With HSE03, we obtain for the (001) face of tetragonal CrNb4N5 [I4/mmm, no. 139] (11.0 Å slab) (remark: not the ground state) a magnetic moment per atom of 0.28 μ_B/atom.
With LDA, we obtain for the (010) surface of Pb3Sn2Se2Te3 [Imm2] (9.4 Å film) a computed energy gap of 0.42 eV.
Calculations on the (11-20) surface of SrGa2H2 [P-3m1] (4.4 Å film) with MS2 yield a conduction band minimum below the vacuum level of 3.12 eV.
As measured, SbTaO4 (Pnna) has a volume of 13.37 Å³/atom (diffraction). With PBEsol, we obtain for monoclinic SbTaO4 [Pc, no. 7] an average volume per atom of 13.1 Å³ per atom.
Calculations on a 2D sheet of SnVSe2S2 with PBE yield a magnetic moment per atom of 0.13 μ_B/atom.
With PBE, we obtain for the (10-11) face of 3R-CaSi2 (16.1 Å slab) (remark: doubtful: it includes the strain energy of another functional's geometry) a surface energy of 0.93 J/m^2.
With PBE, we obtain for the (001) face of monoclinic WHfO4 [P21, no. 4] (5.2 Å slab) a surface energy of 1.98 J/m^2.
With PBE, we obtain for the (001) face of orthorhombic IrNbGe [Pnma, no. 62] (3.7 Å slab) a mean nearest-neighbour distance of 2.571 Å, a distance between the top and bottom atomic planes of the slab of 2.731 Å and a shortest nearest-neighbor distance of 2.549 Å.
Calculations on the (010) face of orthorhombic ordered W0.8Mo0.2 [Fmmm, no. 69] (8.9 Å slab) with PBEsol yield a mean nearest-neighbour distance of 2.664 Å, a distance between the top and bottom atomic planes of the slab of 6.547 Å and a shortest nearest-neighbor distance of 2.654 Å.
Calculations on the (010) surface of SnGeO4 [Cmmm] (13.3 Å film) with HSE06 yield a conduction band minimum below the vacuum level of 6.35 eV.
Calculations on the Te_As defect (site 3 of 3) in monoclinic In6PAs5 [P2, no. 3] (sublattice concentration 1/10) with WC (remark: doubtful: it includes the strain energy of another functional's geometry) yield a substitutional energy of 0.35 eV.
Experiment gives SnO2 (tetragonal, P42/mnm) a density of 6950 kg/m³ (293 K). With PBE, we obtain for trigonal SnO2 [P3121, no. 152] a length of lattice vector a of 5.482 Å, a lattice constant c of 6.383 Å, a D_calc of 4.520 g/cc, a mean nearest-neighbour distance of 1.968 Å and a mean separation ⟨d⟩ between tin and its 4 closest neighbors of 1.972 Å.
Calculations on the (100) face of orthorhombic ordered NiGe0.5Si0.5 [Pmn21, no. 31] (6.7 Å slab) with PET-OMat-S (machine-learned potential) yield a surface energy of 1.53 J/m^2.
Calculations on Mo substituting for W in tetragonal WSi2 [I4/mmm] (under -1.2% of biaxial strain in the (001) plane, 1 in 9) with rev-vdW-DF2 (remark: doubtful: it includes the strain energy of another functional's geometry) yield a substitutional energy of -0.58 eV.
Calculations on Y2Sc2AlGaN6 [C2] with vdW-DF-C09 (remark: doubtful: it includes the strain energy of another functional's geometry) yield an energy of mixing ΔE_mix (reference states: YScAlN3 and YScGaN3, both in space group Imm2) of -3.000 meV atom⁻¹.
Calculations on the C_N defect in orthorhombic ZrHfN [Pmn21, no. 31] (sublattice concentration 1/8) with MACE-MPA-0 (machine-learned potential) yield a substitutional energy of 1.76 eV.
With PBEsol, we obtain for the (100) face of monoclinic NiCoGeSi [P21, no. 4] (13.7 Å slab) (remark: doubtful: it includes the strain energy of another functional's geometry) a surface energy of 1.47 J/m^2.
With r²SCAN, we obtain for the (100) surface of WMo2 [Fmmm] (7.8 Å film) a computed energy gap of 0.00 eV.
With PBEsol, we obtain for the (11-20) surface of Pb5Se4Te [R-3m] (6.5 Å film) a mean nearest-neighbour distance of 2.895 Å, a distance between the top and bottom atomic planes of the slab of 4.570 Å and a shortest nearest-neighbor distance of 2.798 Å.
With MACE-MPA-0+D3(BJ) (machine-learned potential), we obtain for the (010) face of monoclinic Cu2GeS3 [Cc, no. 9] (17.0 Å slab) a surface energy of 0.75 J/m^2.
Experimentally, ZrO2 (P21/c) has a volume of 11.72 Å³/atom (diffraction). Calculations on monoclinic ZrO2 with PBE yield an average volume per atom of 12.0 Å³ per atom.
Calculations on the Bi_Sb^× defect (site 3 of 3) in rhombohedral BiSb7 [R3m, no. 160] (32-atom host supercell, Sb-rich regime) with PBE+D3(BJ) (remark: doubtful: it includes the strain energy of another functional's geometry) yield an E_form of -0.16 eV.
With r²SCAN, we obtain for the (100) face of tetragonal CaLi2SiO4 [I-42m, no. 121] (10.0 Å slab) a surface energy of 1.15 J/m^2.
Calculations on the (11-20) face of trigonal ordered Cd0.5Mg0.5S0.5Se0.5 [P3m1, no. 156] (8.3 Å slab) with PBEsol yield a surface energy of 0.42 J/m^2.